Calculated properties

Experiment gives CuGaO2 (R-3m) a density of 6.034 g/cm³ (X-ray). Within rev-vdW-DF2, copper(I) gallium oxide in Cmc2₁ is found to have a unit-cell parameter a of 3.201 angstrom, a b of 5.859 angstrom, a c-axis lattice parameter of 9.995 angstrom, a mass per unit volume of 5.855 g/cm3, a mean nearest-neighbour distance of 1.888 angstrom and a shortest O nearest-neighbour distance of 1.837 angstrom.
Measurements on unstrained MgSiO3 (pyroxene) find a density of 3.21 g/cm³ (298 K, magnesium end-member). Within PBE, HT-clinoenstatite magnesium metasilicate (-0.5% [100] uniaxial strain) is found to have a unit-cell parameter a of 10.13 angstrom, a b of 8.852 angstrom, a c-axis lattice parameter of 5.366 angstrom, a mass per unit volume of 3.000 g/cm3, a mean nearest-neighbour distance of 1.710 angstrom and a shortest O nearest-neighbour distance of 1.607 angstrom.
Within PET-OMat-S (machine-learned potential), IrRhCu6 in P-6m2 is found to have a bulk modulus K of 170 GPa.
Within MACE-MPA-0 (machine-learned potential), Ni₄Ag₅Sn₃ in P3m1 is found to have a formation energy from the elements of 0.0 eV/atom.
Within GFN1-xTB (tight binding), TaWMo₂Se₈ in Cm (+2.25% strain along [010], no Poisson relaxation) is found to have a density of states within about 0.4 eV of the Fermi energy of 0.310 states/eV per atom, an energy relative to the unstrained structure of 4.460 meV atom⁻¹ and a tension-positive uniaxial stress of 3.123 GPa.
Hf₃WSi₂ in C2 was studied in PBE, where its density of states within about 0.4 eV of the Fermi energy equals 0.558 states/eV per atom.
CdZn₅S₆ in Amm2 was studied in SevenNet-0+D3(BJ) (machine-learned potential), where its formation energy from the elements equals -0.5 eV/atom.
Experiment gives Rb3Sb (cubic) a band gap of 1.0 eV (p-type). hexagonal trirubidium antimonide in P6₃/mmc was studied in HSE06@PBE, where its calculated band-gap energy equals 0.6 eV.
Within PET-OMat-S (machine-learned potential), Ta₂Nb₂CN₃ in P3m1 is found to have a G_VRH of 162.6 GPa, a modulus of elasticity (Hill average) of 417.3 GPa, a c11 of 548.9 GPa, a c12 of 218.4 GPa, a c13 of 196.6 GPa and a c33 of 568.3 GPa.
PtGe in P63mc was studied in PBEsol (remark: without LO-TO splitting), where its highest-frequency Γ mode without LO–TO splitting equals 265 cm-1.
When PbTiO3 (P4mm) is measured, the volume is 12.66 Å³/atom (90 K, diffraction). tetragonal lead titanium oxide in P4mm was studied in MACE-MPA-0+D3(BJ) (machine-learned potential), where its V/N equals 13 Å³/atom.
Within PBE+D3(BJ), SbVP₂I₂ in P6̄m2 is found to have a density of states within about 0.2 eV of the Fermi energy of 0.569 states/eV per atom.
Within LDA, YTlBr₄ in Cmmm (+0.75% [001] uniaxial strain) is found to have a calculated direct band gap of 2.429 eV.
MgTaInC in P6̄m2 was studied in rev-vdW-DF2 (remark: doubtful: it includes the strain energy of another functional's geometry), where its formation energy from the elements equals -0.1 eV/atom.
Within GW (G0W0@PBE), brucite MgH₂O₂ in P3̄m1 (+2.25% shear deformation between [0001] and [11̄00]) is found to have a calculated direct band gap of 7.425 eV.
Within PBEsol, ordered LaGa₀.₅Al₀.₅Se₃ in P4/mmm is found to have a formation energy from the elements of -1.0 eV/atom.